First-principles data

Q: What does r2SCAN+U give for Rh6FeCu5O13 in P3m1, trigonal?
A: The enthalpy of formation is -0.96 eV/atom.

Task: estimate the DFT-PBEsol result for the (112) surface of MnFe in Pnma (no spin).
Answer: surface formation energy 3.72 J m-2

Task: estimate the r2SCAN+U result for IrNiO3 in P-1, triclinic.
Answer: net spin moment 0.00 μB/atom

Q: What does DFT (r2SCAN) give for RuTi2O6 in P21/c, monoclinic?
A: The V/N is 10.4 Å^3/atom.

Q: What does DFT (r2SCAN) give for Mg2ScSi2 in P-1, triclinic?
A: The crystal density is 2.42 g/cm^3, the energy relative to competing phases is 117 meV per atom, the energy of cohesion is 3.71 eV/atom and the electronic density of states at the Fermi level N(EF) is 0.23 per eV per atom.

Task: estimate the r2SCAN+U result for CuFeSc2O5 in Pmn21.
Answer: crystal density 4.60 g/cm^3

Task: estimate the DFT (r2SCAN) result for WInO in P-1, triclinic.
Answer: crystal density 9.72 g/cm^3, energy of cohesion 5.39 eV/atom and electronic density of states at the Fermi level N(EF) 0.291 per eV per atom

Q: What does DFT (r2SCAN) give for InScF6 in R-3, rhombohedral?
A: The compression modulus is 13 GPa.

Task: estimate the r2SCAN+U+rVV10 result for ZrCr2NiO6 in P2/c, monoclinic.
Answer: net spin moment 0.00 μB/atom

Task: estimate the r2SCAN+U+rVV10 result for Hg2MnF6 in P21/c.
Answer: max. atomic moment 4.26 μB, magnetic polarization J 0.00 T and E(lowest non-FM order) − E(FM) -2 meV per magnetic atom

Q: What does r2SCAN+U give for Fe2CuCa2BaO7 in P4/mmm, tetragonal?
A: The compression modulus is 137 GPa.

Q: What does DFT (r2SCAN) give for CuMn3 in P4/nmm, tetragonal?
A: The net spin moment is 0.00 μB/atom.

Task: estimate the r2SCAN+DMFT at 600 K with a fixed double counting, paramagnetic result for Mo3VLi2N6 in P63/mcm, hexagonal (double counting: fixed, bands: r2scan, kelvin: 600).
Answer: Eg (DMFT, paramagnetic) 0.0 eV, largest long-time local moment (z component, paramagnetic DMFT) 0.89 μB and maximum root-mean-square z component of the instantaneous local moment in DMFT 1.76 μB

Q: What does DFT (r2SCAN) give for BeOs3Zr3Si2(21-31) in P-62m, hexagonal?
A: The surface formation energy is 2.84 J m-2.

Task: estimate the G0W0 from HSE06 result for pyrochlore Zr2Bi2O7.
Answer: min. Eg^dir (G0W0, HSE06 start) 4.52 eV and difference between the lowest direct and fundamental band gaps (E_dir − Eg) from G₀W₀ on top of HSE06 0.01 eV
In the lab, Zr2Bi2O7 (defect fluorite, Fm-3m) shows a band gap of 2.27 eV (powder, UV-Vis-NIR diffuse reflectance).

Task: estimate the r2SCAN+rVV10 result for the (21-31) surface of ZrNbMn4 in R3m.
Answer: surface formation energy 2.37 J m-2

Q: What does r2SCAN+rVV10 give for Cs3(AsF6)F in P4/mbm?
A: The shear modulus is 11 GPa and the E is 30 GPa.

Task: estimate the DFT (r2SCAN) result for HgCuO2 in I41/a, tetragonal.
Answer: crystal density 9.53 g/cm^3, energy relative to competing phases 45 meV per atom and energy of cohesion 3.05 eV/atom

Q: What does DFT (r2SCAN) give for LiSm2YTe5 in C2/m?
A: The V/N is 33.8 Å^3/atom.

Q: What does r2SCAN+rVV10 give for HfFe2CuC2O4F12(100) in C2/c, monoclinic?
A: The ionization energy is 8.32 eV.

Task: estimate the r2SCAN+rVV10 result for Ru2O5 in C2/c.
Answer: shear modulus 98 GPa and E 248 GPa

Task: estimate the r2SCAN+rVV10 result for HfBaSeS2 in P212121, orthorhombic.
Answer: crystal density 5.99 g/cm^3, energy relative to competing phases 21 meV per atom and energy of cohesion 5.63 eV/atom

Task: estimate the RPBE result for Na2BeO2 in Ibam (compare: mixture).
Answer: V_RPBE 11.10 Å^3/atom and formation energy computed using the RPBE functional -1.745 eV/atom
Experiment gives Na2BeO2 (P21) a volume of 11.89 Å³/atom (diffraction).

Q: What does DFT (r2SCAN) give for NbAgO4 in Immm, orthorhombic?
A: The V/N is 13.3 Å^3/atom.

Q: What does DFT (r2SCAN) give for MgZn2Se3 in Cc?
A: The crystal density is 4.54 g/cm^3, the energy relative to competing phases is 13 meV per atom and the energy of cohesion is 3.09 eV/atom.

Task: estimate the r2SCAN+rVV10 result for Sn3S5 in P21/m.
Answer: V/N 24.1 Å^3/atom

Task: estimate the r2SCAN+rVV10 result for NbSnBaN3 in P21/c, monoclinic.
Answer: enthalpy of formation -0.92 eV/atom

Q: What does r2SCAN+U give for TiNi3O5 in P63/mmc, hexagonal (remark: the magnetic order is undecided)?
A: The net spin moment is 0.00 μB/atom.

Q: What does DFT (r2SCAN) give for Rh3Co2Fe in Cmmm, orthorhombic?
A: The shear modulus is 93 GPa and the E is 244 GPa.

Q: What does DFT (r2SCAN) give for MoLa2O6(111) in Ccce, orthorhombic?
A: The surface formation energy is 0.70 J m-2.

Q: What does r2SCAN+U give for Fe3CrO6 in Cm?
A: The max. atomic moment is 3.90 μB, the magnetic polarization J is 0.21 T and the E(lowest non-FM order) − E(FM) is -189.9 meV per magnetic atom.

Task: estimate the DFT (r2SCAN) result for Ba2Zn3Se5 in I4/mmm.
Answer: V/N 31.4 Å^3/atom